Simulation summary

[the RPA on the bulk modulus (on r2SCAN's orbitals)] tetragonal In2AlSb3 (I-4m2, #119): bulk modulus by the RPA = 51.1 GPa
[the RPA on the bulk modulus (on r2SCAN's orbitals)] rock-salt HfN (Fm-3m, #225): bulk modulus by the RPA = 292 GPa [expt.: bulk modulus = 306 GPa (rock salt, from single-crystal elastic constants)]
[the RPA on the bulk modulus (on r2SCAN's orbitals)] tetragonal MoPd8 (I4/mmm, #139): bulk modulus by the RPA = 206 GPa
[the RPA on the bulk modulus (on r2SCAN's orbitals)] rock-salt LaN (Fm-3m, #225): bulk modulus by the RPA = 134.1 GPa [expt.: bulk modulus = 135.5 GPa (powder, high-pressure XRD)]
[the RPA on the bulk modulus (on r2SCAN's orbitals)] L21 MgNi2Sn: bulk modulus by the RPA = 125.2 GPa